Q: What does rev-vdW-DF2 give for trigonal W$_2$Zr$_2$Se$_3$Te$_5$ (#156)?
A: The V/N is 25.8 Å3/atom.

Q: What does PET-OMat-S (machine-learned potential) give for cubic vanadium silicide VSi (#198)?
A: The V/N is 13.4 Å3/atom.

Q: What does DFT-LDA give for VCu2Ge (I4/mmm)?
A: The V/N is 12.4 Å3/atom.

Task: estimate the r2SCAN+D3(BJ) result for triclinic C$_{10}$H$_4$Cl$_2$N$_2$S (#2) (at 1.5 GPa).
Answer: V/N 11.4 Å3/atom
When C10H4Cl2N2S (P-1) at ambient pressure is measured, the volume is 13.25 Å³/atom (299 K, diffraction).

Q: What does MACE-MPA-0 (machine-learned potential) give for rhombohedral MgCdSSe (#160) (-1.5% uniaxial strain along [0001])?
A: The V/N is 26.5 Å3/atom.

Q: What does GGA-PBEsol give for cubic Zr$_2$PdZn intermetallic (#225)?
A: The V/N is 18.1 Å3/atom.

Task: estimate the GGA-PBEsol result for monoclinic cobalt molybdenum selenide CoMoSe$_4$ (#13).
Answer: V/N 17.9 Å3/atom

Q: What does GGA-PBEsol give for rhombohedral Pt$_3$Mn$_4$ intermetallic (#146) (remark: not the ground state)?
A: The V/N is 14.2 Å3/atom.

Q: What does r2SCAN meta-GGA give for tetragonal Nb$_4$Si$_4$BiSb$_3$ (#107)?
A: The V/N is 18.6 Å3/atom.

Task: estimate the GGA-PBEsol result for tetragonal Sc$_3$Ag$_2$In intermetallic (#123).
Answer: V/N 20.2 Å3/atom

Task: estimate the r2SCAN+D3(BJ) result for tetragonal BaCuTeF (#129).
Answer: V/N 22.5 Å3/atom

Task: estimate the DFT-LDA result for orthorhombic RbNaMgCdBi$_2$ (#25).
Answer: V/N 31.4 Å3/atom